Simulation summary

AlGaLa, (100)-oriented slab, thickness: approx. 13 Å, indexing: ordered cell, substitution: Zn for outermost Al by vdW-DF-C09 => E_vac − E_F 2.81 eV
CaMgF4 (space group P4/mmm) by WC (remark: doubtful: it includes the strain energy of another functional's geometry) => excess enthalpy over a mechanical mixture of Fm-3m CaF₂ and Fm-3m MgF₂ 39.77 meV/atom
Mo₅W₃N₈ (space group P3m1, no. 156), O substituting for N (O_N) (site 5 of 8), 12.5% O doping by SCAN => mean density of states in a window of roughly ±0.4 eV centred on E_F 0.426 states/eV per atom
Zn₃SSe₂ (space group P3m1, no. 156), neutral S interstitial (Sᵢ), 24-atom simulation cell, with respect to the elemental phases by PBE => formation energy 1.97 eV
AlAgSeS (space group I2₁2₁2₁, no. 24) by HSE03 => theoretical bandgap energy 2.48 eV
Cu₄OSe (space group P-43m, no. 215) by PBEsol => extraordinary minus ordinary refractive index 0.000
MoSeTe (space group P2₁/m, no. 11) by LDA (remark: doubtful: it includes the strain energy of another functional's geometry) => formation energy from the elements -0.44 eV per atom
SiSeS (space group Pban, no. 50), As substituting for Se (As_Se), on 1 of 16 sublattice sites by HSEsol (remark: doubtful) => theoretical largest energy gap near the Fermi level 1.464 eV
Cu (space group Fm-3m) by RPBE => cell volume per atom 12.4 A^3/atom [experiment: volume 11.81 Å³/atom (diffraction)]
Ti₂FeCuO₆ (space group R3, no. 146), neutral vacant Cu site (Va_Cu), 40-atom simulation cell by PBEsol => net magnetic moment of the simulation cell (spin only) 19 μ_B, largest on-site spin moment 3.640 μ_B
Co₄SiGe₃ (space group R3, no. 146) by r2SCAN0 (remark: doubtful: it includes the strain energy of another functional's geometry) => excess enthalpy over a mechanical mixture of P213 CoSi and P213 CoGe 17.53 meV/atom
Cd₂RbCsBr₆ (space group Fm-3m, no. 225) by PBEsol => Debye temperature derived from elastic moduli 174.2 K